Simulation summary

- monoclinic KO3Cl (space group #11), Se_Cl, 1 in 8: DFT-PBE calculated widest DOS gap near the Fermi level E_F 4.416 eV, calculated HOMO-LUMO energy gap ΔE_HL 0.948 eV [measured: undoped KO3Cl (P21/m): band gap = 8.0 eV (reflection and photoemission yield spectra)]
- K2TiF6 (space group P-3m1): DFT-PBE calculated widest DOS gap near the Fermi level E_F 4.956 eV, calculated HOMO-LUMO energy gap ΔE_HL 4.956 eV
- cubic antiperovskite lithium oxychloride, neutral Vac_O, 40-atom cell: HSE06@PBE calculated widest DOS gap near the Fermi level E_F 3.688 eV, calculated HOMO-LUMO energy gap ΔE_HL 2.519 eV
- WMoSeTe3 (space group #156), Bi_Mo, 1 in 4: HSEsol (remark: doubtful: the moment doesn't fit the electron count, so bands are partly filled on this k-mesh) calculated widest DOS gap near the Fermi level E_F 0.299 eV, calculated HOMO-LUMO energy gap ΔE_HL 0.000 eV, net spin magnetic moment per cell 1.5 Bohr magnetons, largest atomic spin magnetic moment 0.219 Bohr magnetons
- ScGe2SbTe5 (space group #156), Li_Ge (site 1 of 2), 7.14% Li: rVV10 calculated widest DOS gap near the Fermi level E_F 0.528 eV, calculated HOMO-LUMO energy gap ΔE_HL 0.000 eV
- willemite-II silicon nitride: PBE0 calculated widest DOS gap near the Fermi level E_F 6.228 eV, calculated HOMO-LUMO energy gap ΔE_HL 6.228 eV [measured: Si3N4 (amorphous): band gap = 5.0 eV (approximate value)]
- ordered ZnS0.6Se0.4 (space group #8): DFT-PBEsol calculated widest DOS gap near the Fermi level E_F 1.472 eV, calculated HOMO-LUMO energy gap ΔE_HL 1.472 eV
- ordered Sn0.75Ge0.25O2 (space group #71), neutral Vac_Sn (site 1 of 2), 24-atom cell: DFT (LDA) calculated widest DOS gap near the Fermi level E_F 1.090 eV, calculated HOMO-LUMO energy gap ΔE_HL 0.000 eV
- In4P2AsSb (space group P-42m), Si substituting for Sb, 1 in 4: DFT (r2SCAN) calculated widest DOS gap near the Fermi level E_F 0.278 eV, calculated HOMO-LUMO energy gap ΔE_HL 0.000 eV
- defect chalcopyrite cadmium gallium telluride (space group #82), neutral Vac_Ga (site 2 of 2), 35-atom cell: DFT-PBE calculated widest DOS gap near the Fermi level E_F 0.471 eV, calculated HOMO-LUMO energy gap ΔE_HL 0.000 eV
- Al6Se5S (space group #8): DFT (LDA) calculated widest DOS gap near the Fermi level E_F 1.063 eV, calculated HOMO-LUMO energy gap ΔE_HL 1.063 eV
- bismuth tetratitanate (space group #12), P_O (site 2 of 6), 9.09% P: PBE0 (remark: doubtful) calculated widest DOS gap near the Fermi level E_F 0.709 eV, net spin magnetic moment per cell 1 Bohr magnetons, largest atomic spin magnetic moment 0.340 Bohr magnetons [measured: undoped Bi2Ti4O11 (monoclinic, C2/c): optical gap = 3.24 eV (powder, UV-Vis diffuse reflectance)]